{"formula": "dysprosium nickel arsenide DyNi4As3", "sg": "P4/mmm, no. 123", "xc": "r²SCAN", "average volume per atom [Å3/atom]": 15}
{"formula": "Ga3AgAs2Te2", "sg": "P-4m2, no. 115", "case": "(114) facet", "xc": "r2SCAN+rVV10", "surface energy [J/m^2]": 0.6}
{"formula": "bismuth zirconium oxide BiZrO4", "sg": "P2/c, no. 13", "xc": "G0W0 from r2SCAN (with r2SCAN's spin-orbit coupling added)", "calculated spin-orbit-corrected G0W0 minimum direct gap [eV]": 1.31, "calculated direct QP gap minus fundamental QP gap (G_0W_0, SOC included) [eV]": 0.24}
{"formula": "Y2AgHg", "sg": "Fm-3m", "xc": "r²SCAN", "formation enthalpy [eV/atom]": -0.5}
{"formula": "Tb3GaO6", "sg": "Cmc21", "xc": "r²SCAN", "incompressibility [GPa]": 154}
{"formula": "Sc-Co-Al compound ScCoAl", "sg": "Amm2, no. 38", "xc": "r²SCAN", "remark": "the magnetic order is undecided", "magnetic moment [Bohr magnetons per atom]": 0.3}
{"formula": "Fr3Sb2Cl9", "sg": "Pnma, no. 62", "xc": "r2SCAN+rVV10", "calculated energy gap [eV]": 2.5}
{"formula": "tetracalcium trialuminate", "sg": "I-43m, no. 217", "xc": "r²SCAN", "average volume per atom [Å3/atom]": 15, "measured": "volume = 15.12 Å³/atom (diffraction)"}
{"formula": "Pu-Mg-Rh-In compound PuMgRhIn3", "sg": "Pmma, no. 51", "xc": "r²SCAN", "magnetic moment [Bohr magnetons per atom]": 0.0}
{"formula": "hafnium silicide Hf5Si4", "sg": "P41212, no. 92", "xc": "r²SCAN", "elongation of the equilibrium crystal shape": 1.05, "flatness of the equilibrium crystal habit": 1, "proportion of the equilibrium particle surface occupied by the dominant facet type [%]": 36, "mean surface energy of the equilibrium morphology [J/m^2]": 2.05, "energy of formation for a particle 5 nanometres in size [eV/atom]": -0.564, "sphericity of the Wulff shape": 0.97}
{"formula": "bismuth indium telluride Bi3InTe6", "sg": "R3m, no. 160", "xc": "r2SCAN+rVV10", "calculated direct band gap [eV]": 0.79}
{"formula": "Hg2AgBS4", "sg": "Pmn21, no. 31", "case": "(110) facet", "xc": "r2SCAN+rVV10", "surface energy [J/m^2]": 0.3}
{"formula": "BaGeTeO6", "sg": "P312, no. 149", "case": "(0001) facet", "xc": "r2SCAN+rVV10", "surface energy [J/m^2]": 1.1}
{"formula": "silver magnesium indium telluride AgMg2InTe4", "sg": "I-42m, no. 121", "xc": "r²SCAN", "formation enthalpy [eV/atom]": -0.7}
{"formula": "scandium magnesium oxide Sc2MgO", "sg": "R-3m, no. 166", "case": "O self-interstitial", "xc": "r²SCAN", "binding energy for single-O insertion [eV]": 5.48, "volume occupied by a single inserted O atom [Å^3]": 7.0, "net cell magnetic moment change ΔM for one added O atom [μ_B]": 0.00}
{"formula": "Cd2TeSe", "sg": "R3m", "xc": "r2SCAN+rVV10", "average volume per atom [Å3/atom]": 31}
{"formula": "barium hafnium sulfide Ba2HfS4", "sg": "I4/mmm, no. 139", "case": "(001) facet", "xc": "r2SCAN+rVV10", "surface energy [J/m^2]": 0.5}
{"formula": "B2 PdZr", "sg": "Pm-3m, no. 221", "case": "(211) facet", "xc": "LDA", "surface energy [J/m^2]": 1.8}
{"formula": "AgZnInTe3", "sg": "Cm", "xc": "G0W0 from r2SCAN (with r2SCAN's spin-orbit coupling added)", "calculated spin-orbit-corrected G0W0 minimum direct gap [eV]": 0.96, "calculated direct QP gap minus fundamental QP gap (G_0W_0, SOC included) [eV]": 0.00}
{"formula": "arsenic trioxide", "sg": "P21, no. 4", "case": "Zn interstitial", "xc": "the study of a defect (r2SCAN+rVV10, against HSE06's band edges)", "defect formation enthalpy at mid-gap EF under the growth conditions most favourable to the defect [eV]": 2.84, "energy to form the interstitial from its elemental reservoir at a mid-gap Fermi level [eV]": 1.36}
{"formula": "ZrTa2C2", "sg": "Immm", "case": "(105) surface", "xc": "r²SCAN", "surface energy [J/m^2]": 2.5}
{"formula": "scandium zirconium silicide ScZr2Si2", "sg": "P4/mbm, no. 127", "xc": "r²SCAN", "remark": "the magnetic order is undecided", "maximum local moment m_max [μ_B]": 0.18, "saturation magnetic polarisation Js [T]": 0.10, "magnitude of the spin polarisation of the Fermi-level density of states [%]": 13}
{"formula": "CuLa3SiSe7", "sg": "P63, no. 173", "xc": "HSE", "calculated energy gap [eV]": 2.3}
{"formula": "gold gallium antimonide Au2Ga2Sb", "sg": "P63/mmc, no. 194", "xc": "r²SCAN", "magnetic moment [Bohr magnetons per atom]": 0.0}